Simulation summary

| compound | symmetry | case | observed | theory | remark | result |
|---|---|---|---|---|---|---|
| V6O13 | C2/m | - | - | LAK | - | spin moment of V 0.80 μB; spin moment of O 0.16 μB |
| Th7Rh3 | P6_3mc | - | formation enthalpy -757.3 kJ/mol, or -0.7849 eV/atom (hexagonal, 298 K) | r2SCANh | - | formation energy -0.67 eV/atom |
| monazite LaPO4 | - | - | static permittivity 10.4 (polycrystal, microwave resonance) | r2SCANh | - | static dielectric constant 11.6 |
| Nb3Br8 | R-3m | - | optical gap 0.37 eV (layer-dimerized low-temperature phase, single crystal, FTIR transmission spectroscopy) | BEEF-vdW | - | computed band gap 0.37 eV |
| orthorhombic Ca2Ge | - | - | - | r2SCAN+rVV10 | - | computed band gap 0.56 eV |
| tetragonal Zn3P2 | - | - | volume 18.59 Å³/atom (diffraction) | r2SCAN+D3 | - | volume 17.9 Å³/atom |
| Y3Ga5O12 | Ia-3d | - | bulk modulus 175 GPa (garnet, single crystal, from measured elastic constants, Brillouin scattering) | r2SCANh | - | bulk modulus 181 GPa |
| BaTm2ZnO5 | Pnma | - | - | r2SCAN | - | electronic permittivity 4.18 |
| rutile-type RuO2 | - | - | formation enthalpy -72.8 kcal/mol (298 K) | r2SCANh | - | formation energy -1.21 eV/atom |
| spinel HgCr2S4 | - | - | - | PET-OMat, harmonic, on a structure that the potential relaxed and DFT didn't | without LO-TO splitting | highest zone-center phonon frequency 359 cm-1 |
| Cs3Bi2Br9 | P-3m1 | using the r2SCAN-rVV10 relaxed structure | optical gap 2.62 eV (powder, absorption edge) | G0W0@HSE06 | - | computed band gap 4.24 eV |
| spinel CdCr2Se4 | Fd-3m | - | Debye temperature 360 K (spinel, 90 K) | BLYP | - | longitudinal speed of sound 4.19 km/s; transverse speed of sound 2.22 km/s; Debye temperature 253 K |
| pyrite FeS2 | - | - | - | optB88-vdW | - | net magnetic moment 0.00 μB/atom |
| Ta | Im-3m | - | C44 82 GPa (bcc) | HSE06 | - | elastic constant C33 275 GPa; elastic constant C44 82.5 GPa; elastic constant C66 82.5 GPa |
| Na2SO3 | P-3 | - | - | HSE06 | - | computed band gap 6.47 eV |
| CrB-type NbB | - | - | - | r2SCAN+D3 | - | formation energy -0.87 eV/atom |
| Heusler Ni2MnSn | Fm-3m | - | formation enthalpy -119 kJ/mol (give or take 0.03, by high-temperature direct reaction calorimetry) | HSEsol | - | formation energy -0.38 eV/atom |
| YNiAl | P-62m | - | - | r2SCAN+rVV10 | - | cohesive energy 4.92 eV per atom |
| RbFeMo2O8 | P-3m1 | - | a = 5.69, c = 7.48 Å | PBE0 | - | lattice constant a 5.695 Å; lattice constant c 7.700 Å |
| rutile ZnF2 | P42/mnm | - | - | BLYP | - | highest phonon at Γ with LO-TO splitting 471 cm⁻¹ |
| LaOs2 | P6_3/mmc | at the r²SCAN equilibrium geometry | - | RPA | - | formation energy 0.02 eV/atom |
| B2 YMg | Pm-3m | - | volume 27.37 Å³/atom (diffraction) | r2SCAN | - | volume 27.7 Å³/atom |
| zincblende CdTe | F-43m | - | zone-centre TO phonon 140 cm⁻¹ (zincblende, 300 K, FIR reflectivity and Raman) | RPBE | - | TO phonon at Γ 121 cm⁻¹ |
| spherocobaltite (CoCO3) | - | - | volume 9.39 Å³/atom (diffraction) | HSEsol | - | volume 9.1 Å³/atom |